crystal; space group; system; theory; remark; V/N [Å³ per atom]; experiment
wurtzite GaP; P63mc; -; GAM; -; 21; GaP (F-43m): volume = 20.24 Å³/atom (diffraction)
trigonal NaYS2 (sodium yttrium sulfide); P-3m1; -; SOGGA; -; 22; NaYS2 (R-3m): volume = 22.49 Å³/atom (302 K, diffraction)
tetragonal HgF (mercury(I) fluoride); I4/mmm; at a pressure of 8 GPa; r2SCAN+D3(BJ); -; 16; HgF (I4/mmm) at ambient pressure: volume = 18.25 Å³/atom (diffraction)
monoclinic SbTe5; P2/m; -; HSEsol; -; 31; -
monoclinic barium zinc antimonide (Ba3Zn2Sb4); C2/m; -; vdW-DF3-opt2; -; 33; -
rhombohedral Li2TlAsI6; R-3; -; r2SCAN+SOC; -; 38; -
hexagonal BaS (barium sulphide); P63/mmc; -; DFT (r2SCAN); -; 33; BaS (Fm-3m): volume = 32.58 Å³/atom (diffraction)
cubic intermetallic RhAgCu4; F-43m; -; HISS; -; 13; -
tetragonal intermetallic NiAg2In; I4/mmm; -; DFT (PBEsol); -; 16; -
ZrNi6P4; P-6m2; -; DFT (PBEsol); -; 12; -
LaScInN3; P2/m; -; DFT (PBEsol); -; 14; -
hexagonal intermetallic LaAg2Al3; P6/mmm; -; DFT (PBEsol); -; 19; -
tetragonal yttrium lanthanum indium oxide (Y2LaInO); P4/mmm; -; DFT (PBEsol); -; 23; -
rhombohedral platinum sulfide (Pt3S8); R-3; -; HISS; -; 18; -
trigonal Hf2TiS2Se4; P3m1; -; rVV10; -; 24; -
rhombohedral barium silver arsenide (Ba2AgAs); R-3m; -; DFT (r2SCAN); -; 40; -
trigonal scandium lanthanum aluminum silicide (ScLaAl2Si2); P-3m1; -; PET-OMAD-S (machine-learned potential); -; 20; -
trigonal intermetallic HfTi2Zn3; P-3m1; -; DFT (r2SCAN); -; 16; -
rhombohedral calcium palladium silicide (Ca2Pd3Si); R-3m; under biaxial strain of +1% in the (11-20) plane; hybrid DFT (HSE06); -; 19; -
TlNaTeBr4Cl2; C2; -; DFT (LDA); doubtful: it relaxed to a cell whose proportions differ from the given one's by over 8%; 31; -
NiPt2B3; C2/m; -; DFT (r2SCAN); -; 11; -
orthorhombic LiCaZn4Ga2Al2; C222; -; optPBE-vdW; -; 19; -
hexagonal WN (tungsten mononitride); P63mc; -; PET-OMat-S (machine-learned potential); -; 12; WN (P-6m2): volume = 10.23 Å³/atom (diffraction)
tetragonal barium lutetium silver oxide (Ba2LuAgO4); P4/mmm; -; hybrid DFT (HSE06); -; 20; -